Calculated properties

- hexagonal SbVS4 (P-6m2, No. 187): PET-OMat-S (machine-learned potential) (remark: doubtful: it includes the strain energy of another functional's geometry) energy of formation -0.3 eV per atom
- rock-salt ScSe (Fm-3m): DFT (PBEsol) density of states within about 0.2 eV of the Fermi level 0.587 states/eV per atom, mean Fermi velocity 6.735 10⁵ m/s
- Mn2GaSi (Pmn21), spins ferromagnetic: DFT (PBE) density of states within about 0.2 eV of the Fermi level 0.759 states/eV per atom, spin polarisation near the Fermi level -26.84 %, largest spin moment on one atom 2.253 μB
- westerveldite (iron arsenide): DFT-LDA (remark: doubtful) density of states within about 0.2 eV of the Fermi level 0.502 states/eV per atom
- GaAlP2 (R3m), +2.4% shear strain between [0001] and [1-100]: DFT (PBEsol) mean distance to the nearest neighbour 2.293 Å, shortest distance from Al to its first shell of neighbours 2.373 Å, longest distance from Al to its first shell of neighbours 2.508 Å
- SnCdSe2, sheet, +3% uniaxial strain along a shortest lattice vector: r2SCAN meta-GGA (remark: doubtful) electron affinity 4.2 eV
- trigonal HgPbSSe (P3m1, No. 156): DFT-LDA (remark: doubtful: it includes the strain energy of another functional's geometry) energy of formation -0.2 eV per atom
- tetragonal Hf5C2N3 (I4/mmm, No. 139): LAK (remark: doubtful: it includes the strain energy of another functional's geometry) energy of formation -1.5 eV per atom
- monoclinic Al4P3Sb (Cm, No. 8): DFT (PBE) volume 23 Å³ per atom
- rhombohedral Cd2PCl (R3m, No. 160), on the lattice of Cd2AsCl: PBE+D3(BJ) mean distance to the nearest neighbour 2.574 Å, mean distance from the P site to its 4 nearest neighbours 2.546 Å
- KTiS2 (R-3m): WC density of states within about 0.2 eV of the Fermi level 0.499 states/eV per atom, mean Fermi velocity 2.051 10⁵ m/s, spin polarisation near the Fermi level 47.95 %, largest spin moment on one atom 0.616 μB
- tetragonal YSc3In3N7 (yttrium scandium indium nitride) (I4mm, No. 107), +5.4% shear strain between [110] and [001]: DFT (PBE) (remark: doubtful: the gap is so narrow that the bands may be inverted) mean electron mass 0.26 electron masses
- stannite-type CZTSe, +1.5% biaxial strain in the (100) plane: PET-MAD-S 1.6 (machine-learned potential) (remark: without LO-TO splitting) top optical phonon 213 cm⁻¹ [experiment: unstrained Cu2ZnSnSe4 (I-4): highest zone-centre phonon = 236 cm⁻¹ (powder, Raman)]
- NaSb (P63/mmc), started as wurtzite: DFT (PBE) calculated band gap 0.0 eV [experiment: NaSb (P21/c): band gap = 0.82 eV]
- rock-salt scandium arsenide: DFT-LDA density of states within about 0.2 eV of the Fermi level 0.141 states/eV per atom
- orthorhombic TlTaO4 (thallium tantalum oxide) (Cmc21, No. 36): DFT-LDA (remark: doubtful: it includes the strain energy of another functional's geometry) energy of formation -2.2 eV per atom
- monoclinic zinc metasilicate (C2/m, No. 12): MACE-MPA-0 (machine-learned potential) bulk modulus 165 GPa [experiment: ZnSiO3 (ilmenite): bulk modulus = 216 GPa (K' assumed 4, static compression XRD)]
- orthorhombic In2TeO (Ima2, No. 46): DFT (PBE) hole mass (harmonic mean over directions) 0.615 m_e
- hexagonal LiO (P63/mmc), +1% uniaxial strain along [11-20]: DFT-LDA mean electron mass 0.93 electron masses
- rhombohedral B2AsSb (R3m, No. 160), +1% uniaxial strain along [0001]: DFT (PBE) energy relative to the unstrained cell 1.321 meV/atom, uniaxial stress, positive in tension 2.563 GPa
- ilmenite-type magnesium metagermanate: DFT (PBEsol) volume 10 Å³ per atom [experiment: volume = 9.67 Å³/atom (diffraction)]
- orthorhombic Cs2MnS2 (cesium manganese sulfide) (Ibam, No. 72): DFT-LDA volume 30 Å³ per atom [experiment: volume = 33.54 Å³/atom (diffraction)]
- cubic cesium tin bromide: LDA (VWN) hole mass (harmonic mean over directions) 0.047 m_e
- Mg5S4Te (R3m): PET-OMAD-S+D3(BJ) (machine-learned potential) energy of formation -1.3 eV per atom
- tetragonal pentaniobium trisilicide (I4/mcm, No. 140): PET-OMat-S (machine-learned potential) energy of formation -0.7 eV per atom [experiment: formation enthalpy = -0.58542 eV/atom (298 K)]
- PtCo3Si4 (R3): DFT (PBEsol) density of states within about 0.2 eV of the Fermi level 0.427 states/eV per atom
- cubic InBSF4 (F-43m, No. 216): r2SCAN meta-GGA (remark: doubtful: it includes the strain energy of another functional's geometry) energy of formation -2.0 eV per atom
- cubic Au3Sn intermetallic (Pm-3m, No. 221): WC volume 19 Å³ per atom
- MnRhNiSn (F-43m), at 20 GPa: SevenNet-0 (machine-learned potential) volume 13 Å³ per atom
- trigonal Ti2YScO6 (titanium yttrium scandium oxide) (P3m1, No. 156): MACE-MPA-0 (machine-learned potential) lowest optical phonon at the zone centre (negative if imaginary) 98.05 cm⁻¹
- WMoO6 (P4mm): DFT-LDA lowest optical phonon at the zone centre (negative if imaginary) -803.2 cm⁻¹
- anatase titanium dioxide, +2% biaxial strain in the (001) plane: r2SCAN+D3(BJ) calculated smallest direct gap 2.766 eV [experiment: unstrained TiO2 (anatase, I41/amd): smallest direct gap = 3.5 eV]